Simulation summary

Q: What does r2SCAN+D3(BJ) give for ZrS3 (P21/m) (+2% biaxial strain in the (001) plane, other dimensions held)?
A: The computed smallest direct gap is 1.632 eV.
As measured, unstrained ZrS3 (ZrSe3 type, P21/m) has a smallest direct gap of 2.57 eV (single crystal, E perpendicular to b, optical absorption).

Q: What does LAK give for Fe2CoPdNi4 (C2/m) (remark: doubtful: it includes the strain energy of another functional's geometry)?
A: The formation energy is -0.08 eV/atom.

Task: estimate the HSE06 result for SnGe3Br8 (P-6m2).
Answer: computed band gap 2.32 eV

Q: What does PBE give for ordered Sn0.5Si0.5O2 (Cmmm) (on the lattice of SnGeO4)?
A: The mean distance to the nearest neighbour is 1.915 Å and the mean distance from the Si site to its 6 nearest neighbours is 1.902 Å.

Task: estimate the PBEsol result for AgCo (P-6m2) (spins alternating (0001) planes).
Answer: volume 13.8 Å³/atom

Task: estimate the LDA result for GaSc3N4 (P-43m).
Answer: formation energy -1.64 eV/atom

Q: What does PBE give for ordered Si0.5Ge0.5 (I-4m2)?
A: The density of states within about 0.2 eV of the Fermi level is 0.360 states/eV per atom and the mean Fermi velocity is 13.40 10⁵ m/s.

Task: estimate the PBEsol result for Al2Ga3As4Sb (R3m) (+1.6% biaxial strain in the (0001) plane).
Answer: strain normal to the (0001) plane -0.770 %

Task: estimate the r2SCAN result for K4MnPtF12 (R-3m) (remark: doubtful: it includes the strain energy of another functional's geometry).
Answer: formation energy -2.68 eV/atom

Q: What does MACE-MPA-0 (machine-learned potential) give for alpha-SnBaP2O8 (-4.5% uniaxial strain along [010])?
A: The volume is 14.7 Å³/atom.
In the lab, unstrained SnBaP2O8 (C2/m) shows a volume of 14.13 Å³/atom (293 K, diffraction).

Q: What does HSE06 give for In3AlP2N2 (Ima2) (remark: doubtful: the step to a band edge, which was taken from another method's bands, may not hold here)?
A: The computed band gap is 0.00 eV.

Task: estimate the PBE result for PbCdS2 (R3m) (on the lattice of CdHgS2).
Answer: mean distance to the nearest neighbour 2.531 Å and mean distance from the Pb site to its 4 nearest neighbours 2.720 Å

Task: estimate the GW (G0W0@PBE) result for BeCl2 (P-3m1).
Answer: computed band gap 8.02 eV

Task: estimate the r2SCAN result for Ni3PdGe4 (Pm) (at 15 GPa).
Answer: density of states at the Fermi level 0.227 states/eV per atom

Q: What does PBEsol give for Ni5MnIrFe7 (P4mm) (remark: doubtful)?
A: The volume is 11.0 Å³/atom.

Q: What does PET-OMat-S (machine-learned potential) give for Ta3HfC4 (C2/m)?
A: The formation energy is -0.76 eV/atom.